First-principles data

[PBEsol] Ge3Si (P-3m1): a = 3.967 Å, c = 12.99 Å, volumetric mass density = 4.612 g/cm³, mean nearest-neighbor separation = 2.411 Å
[rVV10] monoclinic Ge4SSe3 (Pm), under uniaxial strain of +3.6% in the [100] direction: a = 4.670 Å, b-axis lattice constant = 3.837 Å, c = 11.05 Å, volumetric mass density = 4.694 g/cm³, mean nearest-neighbor separation = 2.562 Å, shortest Se–X distance (X in the first shell) = 2.606 Å
[PBE] orthorhombic Ga2AlSb3 (Imm2), under biaxial strain of +1.2% in the (001) plane: a = 4.458 Å, b-axis lattice constant = 13.36 Å, c = 6.144 Å, volumetric mass density = 4.828 g/cm³, mean nearest-neighbor separation = 2.703 Å, shortest Ga–X distance (X in the first shell) = 2.701 Å
[PBE+D3(BJ)] trigonal bismuth monotelluride (P-3m1), under biaxial strain of -1% in the (0001) plane: a = 4.373 Å, c = 24.05 Å, volumetric mass density = 8.417 g/cm³, mean nearest-neighbor separation = 3.089 Å, shortest Te–X distance (X in the first shell) = 3.061 Å, longest center-to-vertex distance in the Te coordination polyhedron = 3.237 Å [expt.: unstrained BiTe (P-3m1): a = 6.47 Å (298 K); unstrained BiTe (tsumoite, P-3m1): density 8.16 g/cm³ (measured specific gravity)]
[PBE+D3(BJ)] monoclinic SnMoS4 (Cm), under uniaxial strain of -0.8% in the [010] direction: a = 11.43 Å, b-axis lattice constant = 3.328 Å, c = 6.264 Å, volumetric mass density = 4.865 g/cm³, mean nearest-neighbor separation = 2.438 Å, shortest Mo–X distance (X in the first shell) = 2.376 Å
[PBEsol] tetragonal Sr2HfMnO6 (P4/mmm) (remark: not the ground state): a = 3.988 Å, c = 7.795 Å, volumetric mass density = 6.758 g/cm³, mean nearest-neighbor separation = 2.087 Å, shortest O–X distance (X in the first shell) = 1.834 Å, longest center-to-vertex distance in the O coordination polyhedron = 2.063 Å
[PBE] rhombohedral Sm2Fe5Ni12 (R-3m): a = 8.368 Å, c = 12.19 Å
[PBE] rhombohedral Li7TaO6 (R3), under biaxial strain of +0.5% in the (0001) plane: a = 5.601 Å, c = 14.66 Å, volumetric mass density = 4.071 g/cm³, mean nearest-neighbor separation = 1.943 Å, shortest Ta–X distance (X in the first shell) = 1.999 Å, longest center-to-vertex distance in the Ta coordination polyhedron = 2.049 Å
[r2SCAN+rVV10] orthorhombic germanium telluride, under biaxial strain of +1% in the (001) plane: a = 12.13 Å, b-axis lattice constant = 4.227 Å, c = 4.265 Å, volumetric mass density = 6.083 g/cm³, mean nearest-neighbor separation = 2.829 Å, shortest Te–X distance (X in the first shell) = 2.829 Å [expt.: unstrained GeTe (R3m): density 6.14 g/cm³]
[PBEsol] tetragonal Zr2FeBiTe2 (P-4m2), under biaxial strain of -3% in the (001) plane: a = 3.820 Å, c = 8.828 Å, volumetric mass density = 9.053 g/cm³, mean nearest-neighbor separation = 2.837 Å, shortest Te–X distance (X in the first shell) = 2.905 Å, longest center-to-vertex distance in the Te coordination polyhedron = 3.197 Å
[LDA] rhombohedral Ti3TaCo12 (R-3m): a = 4.964 Å, c = 24.30 Å, volumetric mass density = 9.915 g/cm³, mean nearest-neighbor separation = 2.467 Å
[PBE] monoclinic Sc2InN3 (C2/m): a = 16.79 Å, b-axis lattice constant = 3.245 Å, c = 5.621 Å, volumetric mass density = 5.666 g/cm³, mean nearest-neighbor separation = 2.257 Å, ∠(a, c) of the conventional cell = 109.1 deg
[PBE] orthorhombic VRuO4 (Cmmm), under uniaxial strain of -1.2% in the [001] direction: a = 6.601 Å, b-axis lattice constant = 6.700 Å, c = 2.765 Å, volumetric mass density = 5.866 g/cm³, mean nearest-neighbor separation = 1.921 Å, shortest V–X distance (X in the first shell) = 1.907 Å
[r2SCAN] In2GaAl3P3As3 (Cm): a = 7.000 Å, b-axis lattice constant = 12.13 Å, c = 6.980 Å, volumetric mass density = 4.148 g/cm³, mean nearest-neighbor separation = 2.417 Å, ∠(a, c) of the conventional cell = 109.5 deg
[PBE] HfSi2O6 (C222), +1% uniaxial strain along [010]: a = 5.206 Å, b-axis lattice constant = 10.00 Å, c = 5.986 Å, volumetric mass density = 3.523 g/cm³, mean nearest-neighbor separation = 1.665 Å, shortest Hf–X distance (X in the first shell) = 1.949 Å
[PBE] orthorhombic BaMn2As4 (Fddd): a = 5.814 Å, b-axis lattice constant = 9.913 Å, c = 21.59 Å
[PBE] tetragonal TaNbCo6 (P4/mmm), under uniaxial strain of +0.8% in the [001] direction: a = 3.622 Å, c = 7.321 Å, volumetric mass density = 10.85 g/cm³, mean nearest-neighbor separation = 2.561 Å, shortest Nb–X distance (X in the first shell) = 2.561 Å, longest center-to-vertex distance in the Nb coordination polyhedron = 2.573 Å
[PBE] hexagonal NbFe6Ge6 (P6/mmm), AFM, alternating (0001) planes: a = 5.033 Å, c = 8.074 Å, volumetric mass density = 8.096 g/cm³, mean nearest-neighbor separation = 2.521 Å [expt.: NbFe6Ge6 (P6/mmm): a = 5.01, c = 8.013 Å (diffraction)]
[PBEsol] orthorhombic Ni4GeSi (Pmn21), under uniaxial strain of -1% in the [010] direction: a = 3.757 Å, b-axis lattice constant = 4.946 Å, c = 7.111 Å, volumetric mass density = 8.433 g/cm³, mean nearest-neighbor separation = 2.326 Å, shortest Ge–X distance (X in the first shell) = 2.332 Å
[PBEsol] monoclinic Ti5NbN6 (C2/m), under biaxial strain of -1.5% in the (001) plane: a = 9.787 Å, b-axis lattice constant = 2.950 Å, c = 8.486 Å, volumetric mass density = 6.189 g/cm³, mean nearest-neighbor separation = 2.082 Å, shortest Nb–X distance (X in the first shell) = 2.151 Å
[PBEsol] Pd2Au3In2Sn3 (P2/m): a = 6.105 Å, b-axis lattice constant = 3.281 Å, c = 10.47 Å, volumetric mass density = 11.19 g/cm³, mean nearest-neighbor separation = 2.778 Å, ∠(a, c) of the conventional cell = 100.7 deg
[PBEsol] orthorhombic Ti3Mn3InSb (Amm2) (remark: doubtful): a = 4.448 Å, b-axis lattice constant = 6.162 Å, c = 8.991 Å, volumetric mass density = 7.345 g/cm³, mean nearest-neighbor separation = 2.529 Å, shortest Ti–X distance (X in the first shell) = 2.422 Å
[r2SCAN] orthorhombic SnGeSi2O8 (Cmm2), under biaxial strain of -3% in the (001) plane: a = 5.939 Å, b-axis lattice constant = 6.078 Å, c = 5.867 Å, volumetric mass density = 5.888 g/cm³, mean nearest-neighbor separation = 1.799 Å, shortest O–X distance (X in the first shell) = 1.748 Å
[PBEsol] tetragonal Rb2ScAgCl6 (P4/mmm), under uniaxial strain of +2% in the [110] direction: a = 7.414 Å, c = 5.005 Å, volumetric mass density = 3.240 g/cm³, mean nearest-neighbor separation = 2.692 Å, shortest Rb–X distance (X in the first shell) = 3.606 Å, longest center-to-vertex distance in the Rb coordination polyhedron = 3.707 Å
[PBE] orthorhombic Ho3Co2Si3 (Cmcm): a = 4.080 Å, b-axis lattice constant = 10.38 Å, c = 13.53 Å
[PBE+D3(BJ)] hexagonal SbVSe4 (P-6m2), under biaxial strain of -1% in the (0001) plane: a = 3.434 Å, c = 12.92 Å, volumetric mass density = 6.149 g/cm³, mean nearest-neighbor separation = 2.645 Å, shortest Se–X distance (X in the first shell) = 2.522 Å, longest center-to-vertex distance in the Se coordination polyhedron = 2.768 Å
[PBEsol] hexagonal Ti3Nb2Al3 (P63/mcm): a = 7.785 Å, c = 5.165 Å, volumetric mass density = 5.027 g/cm³, mean nearest-neighbor separation = 2.650 Å, shortest Ti–X distance (X in the first shell) = 2.673 Å, longest center-to-vertex distance in the Ti coordination polyhedron = 3.289 Å
[PBE+U] Mg3Mn9O16 (C2): a = 8.260 Å, b-axis lattice constant = 8.189 Å, c = 9.477 Å, ∠(a, c) of the conventional cell = 90.10 deg
[PBEsol] monoclinic InGa3PAs3 (Pm): a = 7.001 Å, b-axis lattice constant = 4.033 Å, c = 7.013 Å, volumetric mass density = 5.156 g/cm³, mean nearest-neighbor separation = 2.434 Å, ∠(a, c) of the conventional cell = 109.5 deg
[PBEsol] monoclinic Nb6C5, under biaxial strain of +1.5% in the (010) plane: a = 5.531 Å, b-axis lattice constant = 9.332 Å, c = 5.517 Å, volumetric mass density = 7.647 g/cm³, mean nearest-neighbor separation = 2.137 Å, shortest Nb–X distance (X in the first shell) = 2.115 Å [expt.: Nb6C5 (C2/m): a = 5.447, b = 9.435, c = 5.447 Å (diffraction, on the paper's own axes)]
[PBE+D3(BJ)] monoclinic Mo4Se5Te3 (Pm), under biaxial strain of -1% in the (001) plane: a = 5.750 Å, b-axis lattice constant = 3.326 Å, c = 13.29 Å, volumetric mass density = 7.587 g/cm³, mean nearest-neighbor separation = 2.569 Å, shortest Mo–X distance (X in the first shell) = 2.519 Å
[PBE] honeycomb sodium iridate, under biaxial strain of -4.5% in the (001) plane: a = 5.290 Å, b-axis lattice constant = 9.140 Å, c = 5.782 Å, volumetric mass density = 7.147 g/cm³, mean nearest-neighbor separation = 2.125 Å, shortest Na–X distance (X in the first shell) = 2.238 Å [expt.: Na2IrO3 (C2/m): a = 5.43, b = 9.4, c = 5.61 Å (single crystal, single-crystal XRD, on the paper's own axes)]